DFT results

HISS+SOC run on K2SnHfSe4 [P2/m], +2.25% shear strain between [100] and [010] finished: calculated minimum vertical band gap = 0.884 eV, E_strained − E_unstrained = 1.427 meV atom⁻¹, shearing stress (τ) = 0.721 GPa
HSE06 run on AgCuHgGeSe4 [I-4] finished: calculated minimum vertical band gap = 0.432 eV
HSE06 run on SrSb2SnO6 [R3], +4.5% axial strain in the [0001] direction finished: calculated minimum vertical band gap = 4.404 eV
HSE06 run on CsCaP [P4/nmm], (001)-plane biaxial strain: +0.5% finished: calculated minimum vertical band gap = 2.652 eV
DSH run on Pb4CdTe5 [I4/mmm] finished: calculated minimum vertical band gap = 1.140 eV
DD-r2SCANH run on beta-Ga2Se3 [Cc], +0.8% biaxial strain in the (001) plane finished: calculated minimum vertical band gap = 2.412 eV; vs observed: unstrained Ga2Se3 (β, Cc): band gap = 1.98 eV (300 K, electrical)
GFN1-xTB (tight binding) run on cubic boron arsenide [F-43m] finished: calculated minimum vertical band gap = 3.498 eV; vs observed: smallest direct gap = 4.12 eV (zinc blende, 300 K, spectroscopic ellipsometry)
GW (G0W0@r2SCAN) run on CsKAuBi [Ama2] finished: calculated minimum vertical band gap = 1.696 eV
r²SCAN run on TlGa3Al2P6 [P3m1] finished: calculated minimum vertical band gap = 0.930 eV
AK13 run on Ca2SnGeSe4 [P2/m], -0.75% biaxial strain in the (001) plane finished: calculated minimum vertical band gap = 1.859 eV